Computed values

| crystal | space group | case | functional | remark | result | observed |
|---|---|---|---|---|---|---|
| Sr2TiSnO6 | P4/mmm | - | SevenNet-0 (machine-learned potential) | - | cell volume per atom 13.1 Å³ per atom | - |
| AgBiSe2 | I41/amd | - | revPBE+D3(BJ) | - | cell volume per atom 23.9 Å³ per atom | AgBiSe2 (R-3m): volume = 24.77 Å³/atom (diffraction) |
| NbMoSSe3 | P3m1, #156 | - | SevenNet-l3i5 (machine-learned potential) | doubtful: it includes the strain energy of another functional's geometry | enthalpy of formation -0.78 eV/atom | - |
| W2SSe3 | P3m1 | +1.5% biaxial strain in the (0001) plane | PBE+D3(BJ) | doubtful | static k value 13.1 | - |
| Co2PtRuSi4 | Pm, #6 | - | PBEsol | - | avg. NN distance at the Ru site (10 neighbors) 2.597 angstrom | - |
| Ba4Mg2In2Si3Ge | Fmm2, #42 | +0.5% uniaxial strain along [001] | PBEsol | - | cell volume per atom 29.9 Å³ per atom | - |
| Mn2Al2PbSn | P4mm, #99 | - | MACE-MPA-0 (machine-learned potential) | without LO-TO splitting | highest-frequency Γ mode without LO–TO splitting 261 cm^-1 | - |
| Pt | - | - | PBEsol | - | electronic density of states near the Fermi level (within about 0.2 eV) 1.787 states/eV per atom; ⟨v_F⟩ 4.305 10⁵ m/s; T_m 1816 K | melting point = 2045 K (freezing point, IPTS-68 scale) |
| LiCaGaAs2 | P3m1, #156 | -3.6% biaxial strain in the (0001) plane | r2SCAN | - | theoretical lowest direct band-gap energy E_dir 0.229 eV | - |
| rock-salt SiC | - | - | PBEsol | - | enthalpy of formation 0.38 eV/atom | SiC (phase not stated): formation enthalpy = -15 kcal/mol, or -0.325 eV/atom (298 K) |
| TlScSSe | R3m, #160 | - | PBE | - | theoretical lowest direct band-gap energy E_dir 1.250 eV | - |
| SnGeSi2O8 | Cmm2, #35 | - | LAK | - | harmonic average of the effective mass of holes over crystal directions 1.455 mₑ | - |
| SrHfO3 | Imma, #74 | -1% uniaxial strain along [100] | AM05 | - | theoretical electronic band gap 3.92 eV | unstrained SrHfO3 (cubic perovskite, Pm-3m): band gap = 6.1 eV |
| Nb8AsP7 | C2 | +0.75% biaxial strain in the (001) plane | PET-MAD-S 1.6 (machine-learned potential) | - | cell volume per atom 16.4 Å³ per atom | - |
| Cs2BaPbCl6 | P4/mmm, #123 | at 4 GPa | PBE | - | volume change -13.76 % | - |
| ordered Si0.75Ge0.25O2 | Cmmm, #65 | - | MACE-MPA-0+D3(BJ) (machine-learned potential) | - | enthalpy of formation -2.64 eV/atom | - |